r²SCAN predicts that the pyrite-type SiN2 (001) surface (11.1 Å thick film) has an ionization potential of 6.11 eV.

optB86b-vdW predicts that a sheet of W2Mo3S9Se (remark: doubtful) has an ionization potential of 5.86 eV.

HISS gives the ordered Hf0.5Ti0.5Se2 (110) surface [Imma] (7.7 Å thick film) an ionization potential of 6.18 eV.

r²SCAN gives the Li2CsSb (100) surface [Pmmn] (19.1 Å thick film) an ionization potential of 3.44 eV.

LDA predicts that the Cd2PbSeTe2 (010) surface [Cm] (11.3 Å thick film) has an ionization potential of 5.11 eV.

HLE16 predicts that the o-hafnium(IV) oxide (110) surface [Pca2_1] (10.9 Å thick film) has an ionization potential of 7.26 eV.

EV93 gives the ordered K0.5Na0.5HgBr3 (11-20) surface [R-3] (14.2 Å thick film) an ionization potential of 6.41 eV.

vdW-DF3-opt1 gives the Zn2CdO3 (100) surface [I-4m2] (9.9 Å thick film) an ionization potential of 5.82 eV.

rVV10 gives a two-dimensional crystal of SnZrHfSe6 [R3] (2 monolayers) an ionization potential of 5.92 eV.

LAK gives the (110) face of ZnTe (zinc telluride) [F-43m] (4.3 Å thick film) an ionization potential of 5.52 eV. Experiment gives it an ionisation energy of 5.75 eV ((110) face).

WC predicts that the (110) surface of Hg2SeTe [I-42d] (4.5 Å film) has an ionization potential of 5.29 eV.

GGA-PBEsol predicts that the (100) surface of NaAgF2 [R-3m] (13.6 Å film) has an ionization potential of 5.83 eV.

GGA-PBEsol gives the BiLi9Sb2 (001) surface [Immm] (6.9 Å thick film) an ionization potential of 3.98 eV.

r²SCAN predicts that the AuRbS2 (100) surface [P4/mbm] (15.3 Å thick film) has an ionization potential of 5.51 eV.

r²SCAN gives the CdAg2SiTe4 (100) surface [I-42m] (9.4 Å thick film) an ionization potential of 5.39 eV.

rev-vdW-DF2 predicts that a two-dimensional crystal of ordered As2S1.5Te1.5 [Cm] (1 ML) (remark: doubtful) has an ionization potential of 6.17 eV.

r²SCAN+SOC gives the La2NSeF (110) surface [C2/m] (11.4 Å thick film) an ionization potential of 4.69 eV.

HSE06 predicts that the Cd2OTe (110) surface [I-42d] (6.1 Å thick film) has an ionization potential of 5.72 eV.

GGA-PBEsol predicts that the B4NP2As (010) surface [Cm] (7.6 Å thick film) has an ionization potential of 5.48 eV.

GGA-PBEsol predicts that the AlAuS2 (010) surface [P2/c] (14.1 Å thick film) has an ionization potential of 5.27 eV.

GGA-PBEsol gives the ordered Mg0.25Cd0.75S0.5Te0.5 (010) surface [Cm] (4.3 Å thick film) an ionization potential of 5.80 eV.

r²SCAN+rVV10 gives a sheet of HfMo2O8 [P-3m1] (1 layer) an ionization potential of 9.19 eV.

GGA-PBEsol predicts that the AgYSrSSe2 (110) surface [Cmcm] (3.9 Å thick film) has an ionization potential of 4.84 eV.

r²SCAN predicts that the (110) surface of RbCrCl3 [C2/c] (12.0 Å film) (remark: not the ground state) has an ionization potential of 3.91 eV.

N12 gives the SnGe2 (001) surface [I4_1/amd] (film thickness: 9.0 Å, termination: H) an ionization potential of 4.37 eV.

GGA-PBEsol predicts that a (0001) thin film of Gd2O3 (gadolinium sesquioxide) (approximately 12 Å thick, with Se on the outermost O sites) has an ionization potential of 6.27 eV.

r²SCAN+D4 predicts that the GaRbSbH (11-20) surface [P3m1] (8.7 Å thick film) has an ionization potential of 4.23 eV.

GGA-PBEsol predicts that the IrPTe (010) surface [Pca2_1] (6.1 Å thick film) has an ionization potential of 5.07 eV.

HISS+SOC predicts that the (010) face of PBr5 (phosphorus(V) bromide) [Pbcm] (8.8 Å thick film) has an ionization potential of 6.91 eV.

GGA-PBEsol predicts that the SnCsSe3 (100) surface [P-1] (11.8 Å thick film) has an ionization potential of 5.17 eV.

HISS+SOC predicts that the (001) face of BaTiO3 (barium metatitanate) [C2/m] (6.0 Å thick film) has an ionization potential of 7.09 eV.

N12 gives the SnCs2Cl4Br2 (100) surface [I4/mmm] (3.8 Å thick film) an ionization potential of 6.46 eV.